{"formula": "Ca3WO6", "sg": "P21/c", "xc": "revPBE+D3", "computed E_gap [eV]": 3.26, "experiment": "band gap = 3.6 eV (powder, diffuse reflectance)"}
{"formula": "tetragonal ZnF2", "xc": "PET-MAD (a learned potential that was trained on r²SCAN), at its own relaxed structure and not DFT's", "ΔHf [eV/atom]": -2.61, "experiment": "formation enthalpy = -764.4 kJ/mol (298 K, fluorine bomb calorimetry)"}
{"formula": "MnPSe3", "sg": "R-3", "xc": "HSE06 hybrid DFT", "a-axis length [Å]": 6.406, "c lattice constant [Å]": 22.587, "experiment": "a = 6.387, c = 19.996 Å (rhombohedral layered van der Waals, hexagonal setting, diffraction)"}
{"formula": "filled skutterudite CeOs4P12", "xc": "OFR2", "polycrystalline shear modulus G [GPa]": 126, "polycrystalline elastic modulus E [GPa]": 307, "effective isotropic Poisson ratio": 0.223, "C11 [GPa]": 360, "C12 [GPa]": 97.3, "C13 [GPa]": 97.3}
{"formula": "cubic BaF2", "xc": "r2SCAN meta-GGA", "polycrystalline shear modulus G [GPa]": 25.4, "polycrystalline elastic modulus E [GPa]": 66.8, "effective isotropic Poisson ratio": 0.317, "C11 [GPa]": 93.7, "C12 [GPa]": 44.3, "C13 [GPa]": 44.3, "experiment": "shear modulus = 25.2 GPa, Young's modulus = 65 GPa (cubic, 293 K, polycrystal average from single-crystal data), Poisson's ratio = 0.309 (298 K, Hill average of single-crystal elastic constants), C11 = 92 GPa (298 K, adiabatic), C12 = 41.57 GPa (single crystal, 298 K)"}
{"formula": "cubic perovskite KMnF3", "xc": "HSEsol", "C33 [GPa]": 132, "C44 [GPa]": 25.4, "C66 [GPa]": 25.4, "experiment": "C44 = 25.6 GPa (cubic, single crystal, Brillouin scattering)"}
{"formula": "HoRh", "sg": "Pm-3m, no. 221", "xc": "rVV10", "average volume per atom [A^3/atom]": 20.2, "experiment": "volume = 19.44 Å³/atom (diffraction)"}
{"formula": "Tl3VS4", "sg": "I-43m, no. 217", "xc": "DFT (PBE)", "ΔHf [eV/atom]": -0.62}